DFT results

crystal  space group  system  lab value  theory  remark  result
CdNb2O6  C2/m  -3.6% biaxial strain in the (001) plane, other dimensions held  -  DSH  -  calculated smallest direct gap 5.758 eV; median energy of the optical transitions 10.53 eV
PtTi4Al5  P4/m, tetragonal  +1.2% uniaxial strain along [001]  -  DFT (r2SCAN)  -  lattice constant a 7.172 Å; lattice constant c 3.069 Å; density 5.486 g/cm³; mean distance to the nearest neighbour 2.679 Å; shortest distance from Pt to its first shell of neighbours 2.586 Å; longest distance from Pt to its first shell of neighbours 2.586 Å
ordered Ta0.5Nb0.5S2  P2/m, monoclinic  -  -  r²SCAN+rVV10  -  volume 20 Å³ per atom
Si6H16O4P2  P-1, triclinic  -  -  DFT (LDA)  doubtful: it includes the strain energy of another functional's geometry  formation energy -0.6 eV per atom
NiSbSn  R-3m, rhombohedral  -1.5% biaxial strain in the (0001) plane  -  PET-OMAD-S (machine-learned potential)  -  volume 20 Å³ per atom
CrPtPd6  P4/mmm, tetragonal  -  -  DFT (r2SCAN)  -  bulk modulus 185 GPa
Y4SnPTe2  Imma, orthorhombic  C2/m order with 46% unlike pairs  -  hybrid DFT (HSE06)  -  density of states within about 0.4 eV of the Fermi level 0.268 states/eV per atom
potassium  Im-3m, cubic  -  C44 1.9 GPa (cubic, single crystal, 298 K, adiabatic), Poisson's ratio 0.35 (bcc, polycrystal, derived from measured elastic moduli)  WC  -  elastic constant C44 2.79 GPa; Poisson's ratio (Hill average) 0.337
Cs2NpBr6  Fm-3m  -  -  PBEsol+SOC  -  largest spin moment on one atom 2.811 μB; largest orbital moment on one atom, in size 3.893 μB
ScBr2I  C2/m  -  -  DFT (LDA)  doubtful  hole mass (harmonic mean over directions) 0.769 m_e
urea (CH4N2O)  P-42_1m, tetragonal  at 3 GPa  -  rVV10  -  electron effective mass 0.73 electron masses
MnCoGe  P6_3/mmc, hexagonal  -2.25% uniaxial strain along [11-20]  -  DFT (r2SCAN)  doubtful  energy relative to the unstrained cell 4.270 meV/atom; uniaxial stress, positive in tension -4.811 GPa
Na3Sc3Ga2N6  P-6, hexagonal  -0.8% biaxial strain in the (0001) plane  -  SevenNet-l3i5 (machine-learned potential)  -  volume 14 Å³ per atom
ErPtO2  R-3m, rhombohedral  -  -  DFT (PBEsol)  -  density 10.95 g/cm³; mean distance to the nearest neighbour 2.033 Å; lattice constant a 3.388 Å; lattice constant c 18.04 Å; mean distance from the Pt site to its 2 nearest neighbours 1.974 Å
Y3Co3Sn  Cmcm, orthorhombic  -  -  DFT (r2SCAN)  -  calculated band gap 0.0 eV
Ba2SrY3Ag3Sn3  Imm2  -  -  BLYP  -  density of states within about 0.4 eV of the Fermi level 0.604 states/eV per atom
ScNi2Sb  Fm-3m  -  -  DFT (r2SCAN)  -  density of states within about 0.2 eV of the Fermi level 0.437 states/eV per atom; mean Fermi velocity 3.862 10⁵ m/s
PbMn2SeTe2  P3m1, trigonal  -  -  MS2  not the ground state  largest spin moment on one atom 4.448 μB
PuB2C  R-3m  +4.5% biaxial strain in the (10-10) plane  -  DFT (PBEsol)  -  magnetic moment 1.2 μB per atom
β-cesium lead bromide  -  -2% uniaxial strain along [001]  unstrained CsPbBr3 (Pnma): hole mass 0.24 m_e (single crystal, angle-resolved photoelectron spectroscopy)  r²SCAN+D3(BJ)  -  hole mass (harmonic mean over directions) 0.219 m_e
Sc3Fe2Ru6Ni  R-3m, rhombohedral  -  -  DFT (r2SCAN)  -  magnetic moment 0.5 μB per atom
V5C6  Cmmm, orthorhombic  on the lattice of V5B6  -  DFT (r2SCAN)  -  density of states within about 0.4 eV of the Fermi level 0.518 states/eV per atom
Ba2PbGe2O7  I4/mmm, tetragonal  at 10 GPa  -  DFT (r2SCAN)  -  volume 13 Å³ per atom
AgGaSO  P1, triclinic  P1 order with 60% unlike pairs  -  GW (G₀W₀@r²SCAN)  doubtful: a label or description may not fit the structure that was computed  median energy of the optical transitions 7.431 eV